First-principles data

the cesium tungsten oxide Cs2WO3 (space group Immm, #71) was studied in r²SCAN+rVV10 (remark: the magnetic order is undecided), where its magnetic moment equals 0.09 μB/atom.

A (001)-oriented surface of gallium zirconium selenide GaZrSe (space group P4/nmm, #129) (slab: large) was studied in RPBE, where its adsorption energy of O by RPBE equals 1.02 eV.

Within RPBE, the (111) surface of IrInSb (space group F-43m) (slab: large) is found to have an adsorption energy of C by RPBE of 3.14 eV, an adsorption energy of CH3 by RPBE of 0.92 eV and an adsorption energy of C less that of CH3 by RPBE of 2.22 eV.

Within DD-r²SCANH with spin-orbit coupling, ZnBa2TeO6 (space group Fm-3m, #225) is found to have a calculated band gap of 3.64 eV. As measured, ZnBa2TeO6 (12-layer polytype, R-3m) has a band gap of 3.52 eV (powder, UV-visible absorption).

the strontium gadolinium osmium oxide Sr2GdOsO6 (space group C2/m, #12) was studied in r²SCAN, where its largest atomic moment equals 6.82 μB, its magnetisation equals 0.00 T and its lead of parallel spins over the best other order equals -41 meV per magnetic atom.

alpha-As2Te3 (space group C2/m) was studied in r²SCAN+D4, where its bulk modulus equals 24 GPa. When it is measured, the bulk modulus is 24 GPa (powder, high-pressure X-ray diffraction).

the tantalum tin carbide Ta5Sn2C4 (space group R-3m, #166) was studied in r²SCAN, where its formation energy equals -0.45 eV/atom.

Within r²SCAN, RaBiO5B (space group P-62c, #190) is found to have a density of 7.38 g/cm³, an energy above competing phases of 55 meV/atom and a cohesive energy of 5.01 eV/atom.

the manganese iron cobalt antimonide Mn3FeCo4Sb2 (space group R-3m, #166) was studied in r²SCAN, where its bulk modulus equals 177 GPa.

the potassium tin oxide K2Sn2O3 (space group P41212, #92) was studied in HSE06, where its calculated band gap equals 1.76 eV.

Within HSE06, the magnesium zirconium oxide Mg2ZrO4 (space group P4122, #91) is found to have a calculated least direct gap of 6.31 eV and a calculated band gap with spin-orbit coupling of 6.30 eV.

Ni6RuZn (space group Fm-3m) was studied in r²SCAN, where its density equals 9.52 g/cm³, its energy above competing phases equals 43 meV/atom, its cohesive energy equals 4.48 eV/atom and its states at Fermi level equals 0.78 per eV per atom.